1. In2GaAsSb2 [C2]: PET-MAD-S 1.6 (machine-learned potential) (remark: doubtful: it relaxed to a cell whose proportions differ from the given one's by over 8%) cell volume per atom 24.8 Å3/atom
2. Fe4Co [Fmmm], uniaxially strained by +1% along [010]: DFT-PBE cell volume per atom 11.5 Å3/atom
3. KCo2Mg9 [P6/mmm]: optB88-vdW cell volume per atom 23.6 Å3/atom
4. CaTiO2S [P4/mmm]: MACE-MPA-0 (machine-learned potential) cell volume per atom 14.8 Å3/atom
5. Ag11CuSn4 [Amm2], +0.8% biaxial strain in the (001) plane: PET-OMat-S (machine-learned potential) cell volume per atom 19.2 Å3/atom
6. NaCuSe [P4/nmm]: LAK cell volume per atom 19.0 Å3/atom [observed: volume 19.11 Å³/atom (diffraction)]
7. AgAu4Pd [P-6m2]: PET-MAD-S 1.6 (machine-learned potential) cell volume per atom 17.6 Å3/atom
8. cassiterite (SnO2), (001)-plane biaxial strain: -2%: rigid-ion Morse (force field) cell volume per atom 11.6 Å3/atom [observed: unstrained SnO2 (P42/mnm): volume 11.92 Å³/atom (diffraction)]
9. ZrTa2 [I4/mmm], +3% uniaxial strain along [001]: PET-MAD-S 1.6 (machine-learned potential) cell volume per atom 19.9 Å3/atom
10. Ga5P2As3 [R3m], (0001)-plane biaxial strain: -4.5%: PET-OMAD-S (machine-learned potential) cell volume per atom 20.2 Å3/atom
11. CaAgScN2 [R3m]: DFT-PBE cell volume per atom 15.5 Å3/atom
12. Ni3SSe2 [P3m1]: SevenNet-l3i5 (machine-learned potential) cell volume per atom 17.0 Å3/atom
13. AuBO2 [P3m1]: DFT-PBE cell volume per atom 10.2 Å3/atom
14. Zr3Cu [Pm-3m], uniaxially strained by -1.5% along [111]: revPBE cell volume per atom 20.4 Å3/atom
15. Cd2SO [P4/mmm], (110)-plane biaxial strain: +0.5%: DFT-PBE cell volume per atom 17.4 Å3/atom
16. MgZn4S5 [R3m]: DFT-PBE cell volume per atom 20.7 Å3/atom
17. Sr2NdIn [Fm-3m]: PET-OMat-S (machine-learned potential) cell volume per atom 37.7 Å3/atom
18. Ag [Fm-3m]: rSCAN cell volume per atom 17.3 Å3/atom [observed: volume 17.06 Å³/atom (diffraction)]
19. Pb2ZrSnO6 [Amm2], (001)-plane biaxial strain: +1%: DFT-PBEsol cell volume per atom 14.2 Å3/atom
20. TlCu4S3 [P4/mmm]: DFT-PBEsol cell volume per atom 16.7 Å3/atom
21. BaLaAl8 [Cmmm]: PET-OMAD-S (machine-learned potential) cell volume per atom 21.7 Å3/atom
22. GeSb2Te4 [I-4m2], at 1.5 gigapascals: DFT-r2SCAN cell volume per atom 30.8 Å3/atom
23. SnGeSi [P3m1]: GFN1-xTB (tight binding) cell volume per atom 26.2 Å3/atom
24. LiCl [P63mc], at 1 gigapascals: DFT-PBE cell volume per atom 20.1 Å3/atom [observed: LiCl (Fm-3m) at ambient pressure: volume 17.00 Å³/atom (diffraction)]
25. chalcopyrite CuGaTe2: rSCAN cell volume per atom 27.2 Å3/atom
26. WMoSe4 [P-6m2], (0001)-plane biaxial strain: -0.75%: PBE+D3(BJ) cell volume per atom 19.6 Å3/atom
27. Ga5AlN6 [P3m1], (10-10)-plane biaxial strain: -3.6%: GFN1-xTB (tight binding) cell volume per atom 12.3 Å3/atom
28. Mo3InTe3 [P63/m], (0001)-plane biaxial strain: -3%: DFT-r2SCAN cell volume per atom 24.9 Å3/atom
29. LiNbSO [P2221]: DFT-PBE cell volume per atom 16.1 Å3/atom
30. Sr2TiNbO6 [P4/mmm]: DFT-PBE cell volume per atom 12.8 Å3/atom
31. Co2Pd [I4/mmm]: DFT-PBEsol cell volume per atom 11.9 Å3/atom
32. AlB3N2P2 [Pmm2]: rev-vdW-DF2 cell volume per atom 13.0 Å3/atom